Relaxed structures from a DFT study of As on Al's site in AlF3 (R-3c)

They can include metastable forms and reference structures, such as a clean host or a free molecule. Learned potentials proposed many of the starting structures, and made any amorphous part.

A periodic cell (Al15AsF48, charge -1, atomic moments summing to 0.6 μB), relaxed in r2SCAN with forces of up to 0.26 eV/Å left:
64
Lattice="-4.884 -8.4593 0 -9.768 0 0 -4.884 -2.8198 -8.323" pbc="T T T"
F -14.232 -9.9 -7.258
F -8.913 -9.523 -7.286
F -16.093 -8.118 -7.263
F -11.169 -8.145 -7.321
F -13.623 -7.41 -7.268
F -6.883 -5.645 -7.297
F -13.574 -4.294 -7.3
F -11.226 -3.16 -7.308
F -6.77 -3.078 -7.332
F -8.763 -7.187 -7.234
F -11.665 -5.723 -7.241
F -8.93 -4.005 -7.236
Al -14.654 -8.472 -6.252
Al -9.721 -8.403 -6.248
Al -12.18 -4.277 -6.248
Al -7.402 -4.259 -6.248
F -10.77 -9.554 -5.269
F -5.881 -4.569 -5.264
F -12.662 -2.809 -5.272
F -15.683 -9.512 -5.212
F -13.236 -8.837 -5.206
F -15.043 -7.057 -5.21
F -10.244 -7.04 -5.195
F -8.327 -5.37 -5.195
F -10.744 -4.544 -5.203
F -8.349 -8.708 -5.075
F -13.152 -5.326 -5.114
F -7.805 -2.882 -5.108
Al -14.652 -5.648 -4.169
Al -9.768 -5.648 -4.169
Al -12.21 -1.418 -4.169
Al -7.326 -1.419 -4.169
F -11.188 -2.588 -3.263
F -11.732 -8.414 -3.23
F -6.384 -5.97 -3.224
F -6.875 -8.487 -3.065
F -8.793 -6.752 -3.135
F -13.656 -6.727 -3.074
F -11.211 -5.926 -3.144
F -9.294 -4.256 -3.143
F -4.494 -4.24 -3.128
F -6.301 -2.46 -3.132
F -3.853 -1.785 -3.126
F -8.766 -1.742 -3.068
Al -12.135 -7.036 -2.09
Al -7.358 -7.018 -2.09
Al -9.816 -2.893 -2.089
Al -4.882 -2.825 -2.086
F -10.607 -7.291 -1.103
F -7.872 -5.572 -1.098
F -10.774 -4.111 -1.105
F -5.913 -3.886 -1.07
F -3.443 -3.179 -1.075
F -10.624 -1.773 -1.051
F -5.305 -1.396 -1.08
F -12.767 -8.218 -1.006
F -8.311 -8.137 -1.031
F -5.964 -7.002 -1.038
F -12.654 -5.651 -1.041
F -8.368 -3.151 -1.016
Al -12.21 -4.238 -0.007
Al -7.326 -4.238 -0.008
As -9.769 -0.009 -0.008
Al -4.884 -0.009 -0.008
